DFT results

r2SCAN+rVV10 gives NiNa3Ge3 in Cmcm a signed spin polarisation of the current (majority +, minority −) of 0.0 %, a r.m.s. velocity on the Fermi surface of 5.42 10⁵ m/s, a smallest unscreened plasma frequency for any polarisation direction of 0.74 eV, a ρλ product of 36.7 10⁻¹⁶ Ω m², a ρλ along the best axis of 13.2 10⁻¹⁶ Ω m² and a resistivity × electron MFP, worst axis of 428.5 10⁻¹⁶ Ω m².
r2SCAN+rVV10 predicts that sodium hexafluoroaluminate in R3 has a low-frequency dielectric constant of 6. Measurements on Na3AlF6 (P21/c) find a static permittivity of 6 (bulk value).
r2SCAN gives thortveitite-type magnesium pyrophosphate a volume of 11 A^3/atom. As measured, it has a volume of 10.69 Å³/atom (diffraction).
HSE06 gives Ca3SbN in P6_3/mmc a magnetization M of 0.0 μB per atom.
PBEsol, at 300 K with vibrations gives OsTbPO in P4/nmm a vibrationally corrected PBEsol equilibrium volume at 300 K of 15.51 A^3/atom.
r2SCAN gives Nb2BiLaO8 in C2 an ε_inf of 5.28, a lowest optical phonon frequency at Γ of 70 cm^-1, a frequency of the highest optical mode at the Γ point (LO–TO splitting included) of 803 cm^-1 and a mean polar phonon frequency of 97 cm^-1.
DD-r2SCANH with spin-orbit coupling gives Tl4LiF5 in I4/m a theoretical energy gap of 4.0 eV.
r2SCAN gives Zr2Te4O11Cl2 in P-1 an ε_inf of 4.38.
r2SCAN predicts that ScZr2MoAg2 in P4/mmm has a formation energy of -0.1 eV atom⁻¹.
r2SCAN, from the optical spectrum predicts that Heusler InPd2Mg has an intraband plasma energy ħω_p of 8.02 eV.
r2SCAN gives MoCaO3 in Imma a density ρ of 5.11 g/cc, a signed distance to the hull of all other phases (positive above) of 56 meV atom⁻¹, an E_coh of 5.84 eV atom⁻¹ and a total DOS at the Fermi energy of 0.32 per eV per atom. As measured, MoCaO3 (perovskite type, Pnma) has a density of 5.171 g/cm³ (X-ray cell volume).
PBEsol, harmonic gives ThS in Fm-3m (element: Th) a lowest non-acoustic phonon frequency at Γ using the PBEsol functional (negative values denote imaginary modes) of 293 cm^-1, a PBEsol maximum zone-center phonon frequency without the nonanalytic term of 293 cm^-1, a lowest phonon frequency at cell-doubling q-points (PBEsol, negative if imaginary) of 71 cm^-1, a GGA-PBEsol frequency of the leading phonon instability (negative, 0 if absent) of 0 cm^-1, a highest phonon frequency calculated with PBEsol of 318 cm^-1 and an average phonon frequency (PBEsol) of 194 cm^-1.
Boltzmann equation in PBEsol predicts that UAl2O6 in P-31m (temperature: 300) has a mean κL at 300 K (BTE, PBEsol) of 20.82 W m⁻¹ K⁻¹.
r2SCAN gives ε-zirconium dihydride in I4/mmm a density ρ of 5.64 g/cc, an E_coh of 4.09 eV atom⁻¹ and a total DOS at the Fermi energy of 0.18 per eV per atom. As measured, it has a density of 5.6 g/cm³ (298 K) and a cohesive energy of 4.19 eV per atom.
r2SCAN, for the best-conducting or the mean polarisation predicts that Sn2Li5Na in R3m has an energy of the first plasmon for the polarisation of highest conductivity or averaged over polarisations of 2.00 eV.
r2SCAN predicts that lithium scandate in I4_1/amd has an ε_inf of 3.94, a lowest optical phonon frequency at Γ of 149 cm^-1, a frequency of the highest optical mode at the Γ point (LO–TO splitting included) of 767 cm^-1 and a mean polar phonon frequency of 203 cm^-1.
r2SCAN+rVV10 predicts that ZnSrAsP in Imm2 has a formation energy of -0.9 eV atom⁻¹.
derived from HSE06 and from r2SCAN's bands fitted to HSE06's (with spin-orbit coupling) gives Zn5TeSe4 in I-4m2 (temperature: 300, bands: hse06, carriers: holes, doping: 19) a theoretical fundamental gap including spin–orbit effects of 1.84 eV.
r2SCAN+rVV10 gives LiKTe in P4/nmm a fraction of the positive contribution to thermal expansion canceled by modes with negative Grüneisen parameters at 300 K (r2SCAN) of 0.0 %.
r2SCAN gives YLiSi in P-62m a magnetization M of 0.0 μB per atom.
r2SCAN gives hafnium oxysulfide in R-3m a volume of 17 A^3/atom.
rev-vdW-DF2 gives rhombohedral bismuth selenide a volume of 29 A^3/atom. Measurements on it find a volume of 28.38 Å³/atom (diffraction).
r2SCAN+rVV10 gives SnHgNa2Te4 in I-4 a formation energy of -0.5 eV atom⁻¹.
r2SCAN+rVV10 predicts that TaNS in R-3m has a formation energy of -1.3 eV atom⁻¹.
HSE06 gives rhombohedral rubidium germanium bromide in R3m a theoretical smallest direct gap of 1.83 eV.
r2SCAN+rVV10 gives Ba2OI2 in Ibam a highest Γ-point phonon frequency without LO–TO splitting of 390 cm^-1, a phonon frequency ω of the strongest Raman-active mode with 120 < ω < 400 cm⁻¹ of 245 cm^-1, an absolute Raman efficiency of the dominant line in the 120–400 cm⁻¹ window of 130.1 10⁻⁹ per cm and steradian, a total Raman efficiency S_tot in the 120–400 cm⁻¹ window without LO lines of 308.7 10⁻⁹ per cm and steradian and an integrated intensity of the strongest Raman peak between 120 and 400 cm⁻¹ relative to the whole spectrum of 33 %.
isotropic Eliashberg theory in PBEsol predicts that In3YTe4 in Pm-3m has a Tc (isotropic Migdal–Eliashberg) of 1.0 K.
r2SCAN predicts that SrGa2Al2 in I4/mmm has a volume of 21 A^3/atom.
r2SCAN predicts that MoTa2S6 in P3m1 has a reflectance (633 nm) of 28 % and a visible light transmission (VLT) at 10 nm film thickness of 52 %.
r2SCAN+rVV10 gives K3AgCl2 in P-3m1 a magnetization M of 0.0 μB per atom.
r2SCAN gives layered hexagonal MoMgN2 a formation energy of -1.1 eV atom⁻¹.
r2SCAN with independent particles and r2SCAN's gap, at long wavelengths gives calcium azide in Ccce (gap: own, wavelength: 589, thickness: 500) a static refractive index in the independent-particle approximation of 1.99 and a Δn(ω→0) in the IPA of 1.020.